DFT results

Q: What does r²SCAN+rVV10 give for B5Se9Cl3 (P1)?
A: The theoretical least direct gap is 1.97 eV.

Task: estimate the GGA-PBE result for Pb2(BO3)I (P321).
Answer: theoretical least direct gap 3.18 eV

Q: What does PBE0 give for PbFCl-type strontium fluorobromide?
A: The theoretical least direct gap is 7.11 eV, the density is 4.66 g/cm³ and the energy above competing phases is -33 meV/atom.

Task: estimate the r²SCAN+rVV10 result for orthorhombic palladium phosphide sulfide (Pbcn).
Answer: theoretical least direct gap 1.21 eV
In the lab, it shows a band gap of 1.45 eV.

Q: What does HSE give for belloite (Cu(OH)Cl)?
A: The theoretical least direct gap is 3.33 eV.

Q: What does HSE give for monoclinic Cs2KP7 (Cm)?
A: The theoretical least direct gap is 2.84 eV.

Task: estimate the r²SCAN+rVV10 result for cubic rubidium monoxide (Fd-3m).
Answer: theoretical least direct gap 0.26 eV

Q: What does HSE give for monoclinic ZrTi2S6 (P2_1/m)?
A: The theoretical least direct gap is 1.13 eV.

Q: What does r²SCAN give for CaZn2F6 (P42/mnm)?
A: The theoretical least direct gap is 5.30 eV.

Task: estimate the HSE result for monoclinic cesium dihydrogen arsenate (P2_1).
Answer: theoretical least direct gap 6.09 eV

Task: estimate the HSE result for orthorhombic Hf2TaO6Br (Cmcm).
Answer: theoretical least direct gap 2.67 eV

Task: estimate the HSE result for rhombohedral barium tellurite (R3m).
Answer: theoretical least direct gap 2.93 eV
As measured, BaTeO3 (P21/m) has a smallest direct gap of 3.8 eV (powder, diffuse reflectance).

Task: estimate the r²SCAN+rVV10 result for Na4TlBr5 (I4/m).
Answer: theoretical least direct gap 3.78 eV

Q: What does HSE give for monoclinic Mg5Al2Po3Se5 (Cm)?
A: The theoretical least direct gap is 2.48 eV.

Q: What does r²SCAN give for NaAl(CO3)2 (R-3)?
A: The theoretical least direct gap is 6.20 eV.

Task: estimate the HSE result for trigonal MgAl3GeS5 (P-3m1).
Answer: theoretical least direct gap 1.11 eV

Q: What does HSE give for monoclinic manganese chromate (P2_1/c)?
A: The theoretical least direct gap is 1.86 eV and the density is 5.14 g/cm³.

Task: estimate the HSE result for orthorhombic BaPdAs2 (Cmcm).
Answer: theoretical least direct gap 0.77 eV

Q: What does r²SCAN+rVV10 give for cubic Cs2LiGdCl6 (Fm-3m)?
A: The theoretical least direct gap is 4.27 eV.

Q: What does HSE give for CsLuCdS3 (Cmcm)?
A: The theoretical least direct gap is 3.76 eV.

Task: estimate the HSE result for monoclinic bismuth scandate.
Answer: theoretical least direct gap 4.05 eV

Task: estimate the HSEsol result for orthorhombic KTaS3 (Cmc2_1).
Answer: theoretical least direct gap 1.65 eV, density 3.87 g/cm³ and energy above competing phases 26 meV/atom

Q: What does HSE give for AuP (I4/mmm)?
A: The theoretical least direct gap is 0.97 eV.

Q: What does r²SCAN give for LiSc2SbO6 (Pmn21)?
A: The theoretical least direct gap is 4.40 eV.